Formula & Symmetry & Case & Theory & Remark & Result & measured \\
\hline
ordered In$_{0.5}$Ga$_{0.25}$Al$_{0.25}$N & Pm & - & HSE06+D3(BJ) & - & calculated max. energy gap near E$_F$ 1.883 eV; calculated energy separation between the highest filled and lowest empty states 1.883 eV & - \\
AlIn$_2$As$_2$Sb & P3m1 & (11$\bar{2}$0) facet, 4.3 Å thick & HSE06 & - & calculated bandgap energy 2.15 eV & - \\
TiZrHfSiO$_8$ & I$\bar{4}$m2 & - & MACE-MPA-0 (machine-learned potential) & - & bulk modulus B 199 GPa & - \\
Al$_2$YLaO$_6$ & R32 & - & WC & doubtful: it includes the strain energy of another functional's geometry & ΔH$_f$ -3.38 eV per atom & - \\
Pt$_3$SnS$_2$Se$_6$ & P3m1 & point defect As$_{\mathrm{Se}}$ (site 6 of 6), 1/24 substitution & r2SCAN+D3(BJ) & - & density of states within about 0.4 eV of the Fermi energy 0.149 states/eV per atom & - \\
Bi2Sb2Se3Te3 & Cm & - & PBE+D3(BJ) & - & average layer-to-layer distance 9.752 Å & - \\
Ni$_4$Pd$_3$Ge$_4$Si & Fmm2 & point defect Co$_{\mathrm{Pd}}$ (site 1 of 2), 1/6 substitution & SCAN & doubtful: it includes the strain energy of another functional's geometry & energy of substitution 1.28 eV & - \\
MnP$_2$O$_6$ & P$\bar{3}$1m & point defect N$_{\mathrm{O}}$, 1/18 substitution & PBEsol & - & unit-cell edge length a 4.509 Å; c lattice constant 4.554 Å; average distance from the dopant site to its 2 nearest neighbors 1.706 Å; relative change in volume per atom -2.325 % & - \\
AlGaPN & Pmm2 & - & r2SCAN & doubtful & density of states within about 0.4 eV of the Fermi energy 0.033 states/eV per atom & - \\
VZr$_3$Hf$_2$N$_6$ & C2 & - & PBEsol & - & density of states within about 0.4 eV of the Fermi energy 0.389 states/eV per atom & - \\
WMoSe4 & Pm & - & PBE+D3(BJ) & - & calculated E$_g$^dir 1.251 eV & WMoSe4 (alloy, P63/mmc): smallest direct gap = 1.6 eV (80 K, reflectance) \\
beta-Si$_3$N$_4$ & - & point defect Sb$_{\mathrm{Si}}$, 1/12 substitution & PBEsol & doubtful & energy of substitution 6.86 eV & - \\
ZrTe$_2$ & P$\bar{3}$m1 & freestanding sheet, 1 monolayer & PBE+D3(BJ) & - & ΔH$_f$ -0.74 eV per atom & - \\
CdZn2S3 & I-4m2 & Cl substituting for S (next to 2 Cd and 2 Zn), 1 in 15 & LDA & doubtful: it includes the strain energy of another functional's geometry & energy of substitution 1.31 eV & - \\
SnSSe & P3m1 & point defect V$_{\mathrm{S}}$ (q = 0) (site 2 of 2), 24-atom supercell, elemental reference states & PBE+D3(BJ) & - & formation energy E$_f$ 1.80 eV & - \\
In & - & (111) film, about 8 Å thick, with Ti for the outermost In & PBE & - & mean NN distance 2.984 Å; out-of-plane distance between the outermost atoms 5.615 Å; nearest-neighbour distance from a substitution site to the rest of the slab 2.769 Å & - \\
Ga2AlBAs4 & Pm & - & PBE & - & mean nearest-neighbour (NN) distance of aluminum for a coordination number of 4 2.455 Å; mean nearest-neighbour (NN) distance of boron for a coordination number of 4 2.185 Å & - \\
B$_3$P$_2$As & I$\bar{4}$m2 & point defect V$_{\mathrm{B}}$ (q = 0) (next to 4 P), 30-atom supercell & AM05 & doubtful & total magnetization of the cell 0.428 μ_B; maximum spin magnetic moment on a single atom 0.023 μ_B & - \\
AgPTe3 & C2/m & - & PBE+D3 & doubtful: it relaxed to a cell whose proportions differ from the given one's by over 8% & density of states within about 0.4 eV of the Fermi energy 0.274 states/eV per atom; highest Gamma-point phonon wavenumber of the calculated cell 313.9 cm-1 & - \\
Si & - & (001) facet, 8.2 Å thick hydrogen-passivated film & PBEsol & - & ionisation energy 5.13 eV & - \\
Ga2Al3P2As3 & Cm & - & HSE06@PBE & - & calculated E$_g$^dir 2.541 eV & - \\
CdAuLi$_2$ & Fm$\bar{3}$m & - & r2SCAN & - & unit-cell edge length a 6.311 Å & - \\
tetragonal AgCs$_2$F$_4$ & - & (001) facet, 7.4 Å thick & PBE & - & calculated bandgap energy 0.00 eV & bulk AgCs2F4 (phase not stated): optical gap = 2.2 eV (charge-transfer absorption, optical absorption) \\
Suzuki-type VLi$_6$Cl$_8$ & - & point defect v$_{\mathrm{Li}}$ (q = 0), 30-atom supercell, elemental reference states & LDA & - & formation energy E$_f$ 2.06 eV & - \\